1. Zn2CdAl2 (I4/mmm): DFT (LDA) cell volume per atom 17.2 Å³ per atom
2. Sr2Sb2O2S3 (C2/m), -2.4% biaxial strain in the (001) plane: hybrid DFT (HSE06) calculated energy band gap 1.67 eV; vs observed: unstrained Sr2Sb2O2S3 (P21/c): band gap 2.44 eV (powder, diffuse reflectance)
3. YZrF6 (Fm-3m): DFT-PBEsol lowest Γ-point phonon frequency excluding acoustic modes (imaginary reported as negative) 59.10 cm^-1
4. paramontroseite VO2, +1.2% biaxial strain in the (010) plane: SevenNet-0 (machine-learned potential) cell volume per atom 11.5 Å³ per atom; vs observed: unstrained VO2 (Pnma): volume 11.21 Å³/atom (diffraction)
5. ScNiGa5 (P4/mmm): MS2 formation enthalpy -0.50 eV per atom
6. Sr6Ag3AlSn2 (C2), +2% uniaxial strain along [001], other dimensions held: DFT-PBEsol N(E) within ~0.4 eV of EF 0.704 states/eV per atom, elastic strain energy 2.357 meV atom⁻¹, uniaxial tensile stress (negative in compression) 1.134 GPa
7. LaYCu2Ga2 (P-3m1): DFT (r2SCAN) ρ0λ along c 16.57 10⁻¹⁶ Ω m²
8. NbAl2 (Cmmm): DFT (LDA) N(E) within ~0.2 eV of EF 0.431 states/eV per atom
9. WPd2Ag (P4/mmm): AM05 N(E) within ~0.2 eV of EF 0.486 states/eV per atom, average Fermi velocity 5.910 10⁵ m/s
10. Ba3NbSn2O9 (P-3m1): DFT-PBEsol formation enthalpy -2.49 eV per atom
11. SrSc2O4 (Fd-3m): DFT (r2SCAN) cell volume per atom 14.2 Å³ per atom
12. MgAu2SnTe4 (I-4): PET-MAD-S 1.6 (machine-learned potential) cell volume per atom 32.9 Å³ per atom
13. SrAgSi3 (I4mm): PBEsol+D3(BJ) N(E) within ~0.2 eV of EF 0.231 states/eV per atom
14. NbBS (R-3m): r2SCAN+D3(BJ)-ATM N(E) within ~0.2 eV of EF 0.186 states/eV per atom
15. OsGaTl (I4mm): DFT-PBEsol lowest Γ-point phonon frequency excluding acoustic modes (imaginary reported as negative) 65.12 cm^-1
16. Pb8SSe3Te4 (R-3m): rev-vdW-DF2 cell volume per atom 32.4 Å³ per atom
17. Mg2Cu3As (R-3m): hybrid DFT (HSE06) cell volume per atom 15.2 Å³ per atom
18. K2Tl3InBr6 (C2): B3PW91 calculated lowest direct bandgap 3.752 eV
19. KCO3 (R-3c): hybrid DFT (HSE06) elastic stiffness coefficient c44 7.51 GPa, polycrystalline Poisson's ratio ν (Hill average) 0.360, longitudinal sound speed in the polycrystalline material 3.601 km/s, polycrystalline transverse sound velocity 1.683 km/s, Debye temperature derived from elastic moduli 214.5 K
20. Co2NiAl (P4/mmm), at 3 GPa: revTPSS net magnetic moment μ 0.73 μB per atom
21. Cs2AgSbCl6 double perovskite (Fm-3m): hybrid DFT (HSE06) calculated energy band gap 2.23 eV
22. Ni2Ga2Ge (P-3m1): DFT (r2SCAN) formation enthalpy -0.30 eV per atom
23. Nb2RuMo2 (I4/mmm): vdW-DF-cx N(E) within ~0.2 eV of EF 0.818 states/eV per atom
24. MgO (P42/mnm), -1.5% uniaxial strain along [110]: DD-r2SCANH calculated energy band gap 7.01 eV; vs observed: unstrained MgO (Fm-3m): band gap 7.83 eV